formula; space group; case; measured; method; result
NbAu3; No. 194; -; -; rMS-RPBEl; density of states within about 0.2 eV of the Fermi level 0.917 states/eV per atom
Hf2GaSb3; No. 115; pressure: 1.5 GPa; -; r2SCAN; volume 22 Å³/atom
Ba2SrCa7Cd2; No. 107; -; -; BEEF-vdW; volume 43 Å³/atom
ScInAl2N4; No. 82; -; -; PBEsol; "shear modulus (Hill average) 70.73 GPa; Young's modulus (Hill average) 186.2 GPa; elastic constant C11 232.1 GPa; elastic constant C12 140.2 GPa; elastic constant C13 143.9 GPa"
KHI2; No. 140; +3% biaxial strain parallel to (001), zero out-of-plane strain; -; r2SCAN; static dielectric constant 12
Ni2C; No. 140; pressure: 8 GPa; -; r2SCAN; density of states within about 0.2 eV of the Fermi level 0.325 states/eV per atom
Cd7STe6; No. 166; -; -; PET-OMAD-S (machine-learned potential); "elastic constant C44 30.81 GPa; Poisson's ratio (Hill average) 0.327; longitudinal speed of sound in a polycrystal 3.399 km/s; transverse speed of sound in a polycrystal 1.725 km/s; elastic Debye temperature 194.6 K"
Sc3RhAl3Sn2; No. 189; -; -; PBEsol; phonon-limited resistivity at 300 K 31 μΩ cm
FeGe2 (iron digermanide); No. 140; -; ordered moment = 1.2 μB (for Fe); HSE06; "density of states within about 0.2 eV of the Fermi level 0.249 states/eV per atom; spin polarisation near the Fermi level 31.80 %; largest spin moment on one atom 2.679 μB"
CaAuCd3; No. 107; -; -; HSE06; density of states within about 0.2 eV of the Fermi level 0.430 states/eV per atom
Ti3Zn2Ga; No. 123; -; -; r2SCAN; "density of states within about 0.2 eV of the Fermi level 0.910 states/eV per atom; Drude plasma energy (mean over directions) 4.226 eV; Drude plasma energy (in the basal plane) 4.574 eV; Drude plasma energy (along c) 3.427 eV; resistivity times mean free path, ρλ (mean over directions) 9.977 10⁻¹⁶ Ω m²; resistivity times mean free path, ρλ (in the basal plane) 8.106 10⁻¹⁶ Ω m²"
MgAuCuGa; No. 216; -; -; HSE12s; bulk modulus 94 GPa
Mg3RhCu2; No. 164; -; -; rSCAN; density of states within about 0.2 eV of the Fermi level 0.373 states/eV per atom
TiGeO4; Cmmm; at 5 GPa; -; HSE06; calculated band gap 2.9 eV
In2GaAlSb4; I-4; -; -; LDA; volume 31 Å³/atom
InGa2Al2N5; No. 160; -; -; B1WC; calculated smallest direct gap 2.003 eV
Y2Zn2Te; No. 187; -; -; optPBE-vdW; calculated band gap 0.0 eV
CsNaMoCl6; No. 149; +2.4% biaxial strain parallel to (0001); -; AM05; "density of states within about 0.2 eV of the Fermi level 0.843 states/eV per atom; spin polarisation near the Fermi level 100 %; largest spin moment on one atom 1.310 μB"
KC; No. 189; -; KC (C2/m): volume = 32.07 Å³/atom (diffraction); PBEsol; volume 23 Å³/atom
Y3AlN; No. 221; -0.8% biaxial strain parallel to (111); -; BLYP; volume 22 Å³/atom
Zn7Rh2; No. 162; -; -; PBEsol+DMFT; "largest lasting moment of a d shell in the paramagnet 0.141 μB; largest instantaneous moment of a d shell 1.069 μB; mass enhancement of the quasiparticles 1.168"
Zn2Cd2SSe2Te; No. 1; -; -; PBEsol; volume 26 Å³/atom
Cs3LaLu2S6; No. 8; -; -; r2SCAN; calculated smallest direct gap 3.041 eV
CoPt3; No. 221; +2.4% [110]/[001] shear strain; unstrained CoPt3 (L1_2 ordered, Pm-3m): ordered moment = 1.64 μB (for Co, bulk, chemically ordered, polarized neutron scattering); PBEsol; "density of states within about 0.2 eV of the Fermi level 1.368 states/eV per atom; mean Fermi velocity 3.221 10⁵ m/s; spin polarisation near the Fermi level -39.33 %; largest spin moment on one atom 1.941 μB; energy relative to the unstrained cell 3.403 meV/atom; shear stress 3.226 GPa"